Formula & Symmetry & Case & Theory & Remark & net magnetic moment μ [Bohr magnetons per atom] & experiment \\
\hline
Ge2VSbTe5 & P3m1 & +1.6% (0001) biaxial strain, out-of-plane dimension fixed & DFT (LDA) & - & 0.23 & - \\
VMnO4 & P2_1/c & ε_biax = +2.4% in the (010) plane & WC & - & 0.67 & - \\
Al8Co2Fe3 & I-43m & - & DFT-PBE & - & 0.44 & - \\
cubic VCaO3 & Pm-3m & - & DFT-PBEsol & - & 0.07 & - \\
NiFe5O8 & R-3m & +1% (0001) biaxial strain, out-of-plane dimension fixed & DFT-PBE & not the ground state; doubtful & 1.66 & - \\
TaCe3O6Cl3 & P6_3/m & +2.4% (0001) biaxial strain, out-of-plane dimension fixed & DFT-PBEsol & - & 0.15 & - \\
FeGaO3 & R32 & - & PBEsol+U & - & 0.00 & FeGaO3 (orthorhombic Pc2_1n, Pna21): saturation moment per atom 0.09 μB (ceramic, 5 K, vibrating sample magnetometry) \\
Ni3SiO5 & P4/nmm & - & PBE+U & - & 0.00 & - \\
Cu3Au-type PtNi3 & - & - & AM05 & - & 0.58 & saturation moment per atom 0.38 μB (Cu3Au type (L1_2), ordered, annealed, ordered; extrapolated to 0 K) \\
CoAl & Pm-3m & with the lattice vectors of SiCo & DFT (LDA) & - & 0.00 & - \\
CuPtCo & I4mm & - & DFT-PBEsol & - & 0.73 & - \\
CaMnSnO4 & Imma & - & DFT-PBE & - & 0.71 & - \\
Fe17Sc2C3 & R-3m & - & DFT-r2SCAN & - & 1.75 & - \\
tetragonal MoO2 & - & under uniaxial strain of -3% in the [110] direction, other dimensions fixed & DFT-PBE & - & 0.66 & - \\
Al2Eu3As4 & C2/c & - & PBE+U & - & 2.33 & - \\
Mn2CO & P-6m2 & - & WC & - & 1.51 & - \\
NiAs-type MnSe & P6_3/mmc & under uniaxial strain of +1% in the [1-100] direction, other dimensions fixed & DFT-PBE & - & 0.00 & - \\
V4SrO10 & P-1 & - & DFT-r2SCAN & - & 0.13 & - \\
CoRhFe2 & P4/mmm & +1.12% [100]/[001] shear strain & PW91 & - & 2.11 & - \\
VMg7 & I4/mmm & ε_biax = +1.2% in the (110) plane & DFT-PBE & - & 0.00 & - \\
CuNi2Co & P4mm & - & DFT-PBEsol & - & 0.71 & - \\
MnPbCl2I2 & - & ultrathin sheet, under an in-plane biaxial strain of +4.8% & PBEsol+U & - & 0.83 & - \\
rhombohedral FeBiO3 & - & ε_biax = +3% in the (0001) plane & HSEsol & - & 0.00 & FeBiO3 (perovskite): saturation moment per atom 0.01 μB (in a saturating field, 5 K, weak ferromagnetism of canted antiferromagnet, epitaxial film, SQUID magnetometry) \\
VOF & R-3 & - & DFT-PBEsol & - & 0.67 & - \\
CrHfSr2O6 & C2/m & - & DFT-r2SCAN & - & 0.20 & - \\
ordered Ge0.5Sn0.5MoTe3 & R3 & ε_biax = -1% in the (0001) plane & DFT (LDA) & - & 0.00 & - \\
RbTl2CoO3 & Pmmn & - & DFT-r2SCAN & - & 0.00 & - \\
NbVS4 & - & ultrathin sheet, uniaxial strain εxx = -1%, x ∥ shortest lattice vector & WC & - & 0.23 & - \\
rocksalt CrN & Fm-3m & - & optB86b-vdW & not the ground state & 1.11 & - \\
FeAlO2Cl2 & - & sheet & DFT (LDA) & not the ground state & 0.60 & - \\
γ′-Ni3Al & Pm-3m & - & DFT-r2SCAN & - & 0.22 & saturation moment per atom 0.0563 μB (magnetization measurement) \\
awaruite (FeNi3) & - & - & TPSS & - & 1.20 & saturation moment per atom 1.2 μB (Cu3Au type, 0 K, ordered state) \\